{"compound": "SmTl", "space_group": "No. 63", "method": "DFT-PBE", "energy of formation [eV per atom]": -0.28}
{"compound": "TiPd austenite", "method": "DFT-PBE", "volume [Å³ per atom]": 16.0, "lab value": "volume = 16.08 Å³/atom (diffraction)"}
{"compound": "Li2MnF4", "space_group": "Cmmm", "method": "DFT-r2SCAN", "density [g/cm³]": 3.13, "energy above competing phases [meV/atom]": 125, "cohesive energy [eV/atom]": 4.34}
{"compound": "Eu2HF3", "space_group": "No. 11", "method": "DFT-r2SCAN", "remark": "the magnetic order is undecided", "net moment [μB per atom]": 2.33}